DFT results

| Compound | Symmetry | System | Theory | Ionization potential [eV] | lab value |
|---|---|---|---|---|---|
| P-WCu$_{2}$S$_{4}$ | - | atomically thin sheet, 2 ML | HSE | 6.45 | - |
| InAlBAs₃ | P3m1, #156 | (112̄0) face, 7.9 Å thick film | WC | 5.01 | - |
| HgCs$_{2}$O$_{2}$(110) surface | I4/mmm | 6.4 Å thick layer | GGA-PBE | 3.47 | - |
| Ga$_{3}$P$_{2}$As(100) surface | Imm2 | 7.8 Å thick layer | PBEsol+D3 | 5.20 | - |
| MgSiN$_{2}$(11-20) surface | R3m | 7.7 Å thick layer | HSE06@PBE | 5.76 | - |
| PbCdI₄ | P2/m, #10 | free-standing 2D crystal, 2L | HSE | 6.65 | - |
| AlSb(110) surface | F-43m | 10.9 Å thick layer | GGA-PBEsol | 4.87 | ionisation energy = 5.22 eV ((110) face) |
| ordered W$_{0.5}$Mo$_{0.5}$S$_{2}$ | Pmmn | atomically thin sheet, 1 monolayer | DFT-LDA | 6.06 | - |
| 2H-WS$_{2}$ | P6$_{3}$/mmc | atomically thin sheet, 4 ML | HSE06@PBE | 5.32 | WS2 (R3m): ionisation energy = 5.74 eV (film, 1 layer) |
| cubic diamond (C) | - | (110)-oriented surface, 13.8 Å thick hydrogen-passivated film | r²SCAN | 3.00 | - |
| InGa2Sb3 | I-4m2 | (100) surface, 6.6 Å film | DFT-LDA | 4.65 | - |
| PbMg$_{2}$(110) surface | Fm-3m | 14.7 Å thick layer | r²SCAN | 3.72 | - |
| AlGaScN$_{3}$(010) surface | Imm2 | 8.8 Å thick layer | HSEsol | 5.19 | - |
| MnVSi2 | P21 | (100) surface, 4.6 Å film | GGA-PBE | 4.40 | - |
| ZrSSe | P3m1 | atomically thin sheet, 5 ML | PBE+D3(BJ) | 5.71 | - |
| beta-Y2Si2O7 | C2/m | (110) surface, 10.8 Å film | DFT-LDA | 6.66 | - |